Computed values

- CaTlInBrCl3 [Cm]: DFT-r2SCAN average volume per atom 32.5 Å^3/atom
- Y6P3TeS2 [C2/m]: DFT-r2SCAN average volume per atom 23.4 Å^3/atom
- FeCoNiPt [Pmmm]: HSE12s average volume per atom 13.5 Å^3/atom
- Ag2Ga2GeO6 [C2/m]: HISS average volume per atom 12.5 Å^3/atom
- Pb4SnS5 [C2/m]: DFT-r2SCAN average volume per atom 26.2 Å^3/atom
- WMo2Pt [P4/mmm]: DFT-r2SCAN average volume per atom 15.4 Å^3/atom
- Sc4BiSb3Se4 [I4mm]: OFR2 average volume per atom 23.9 Å^3/atom
- PtAuIn2 [P-3m1]: DFT-r2SCAN average volume per atom 21.4 Å^3/atom
- ordered Cd0.6Hg0.4Se [R3m]: optB88-vdW average volume per atom 30.5 Å^3/atom
- ordered Hg0.75Cd0.25Se [R3m]: r2SCAN+D3(BJ)-ATM average volume per atom 29.0 Å^3/atom
- CoPt3Si8 [Pm-3m]: PET-OMAD-S (machine-learned potential) average volume per atom 14.9 Å^3/atom
- WV2C3 [Cm]: DFT-r2SCAN average volume per atom 9.6 Å^3/atom
- C40 TaGe2: DFT-r2SCAN average volume per atom 16.0 Å^3/atom [experiment: volume = 15.79 Å³/atom (diffraction)]
- YZnGa [P63mc], at 4 GPa: PET-OMAD-S (machine-learned potential) average volume per atom 18.4 Å^3/atom
- PdAgO2 [Pmmm], -2% biaxial strain in the (001) plane: rev-vdW-DF2 average volume per atom 13.5 Å^3/atom
- CdO [R3m]: PET-OMAD-S (machine-learned potential) average volume per atom 16.2 Å^3/atom [experiment: CdO (Fm-3m): volume = 12.94 Å³/atom (diffraction)]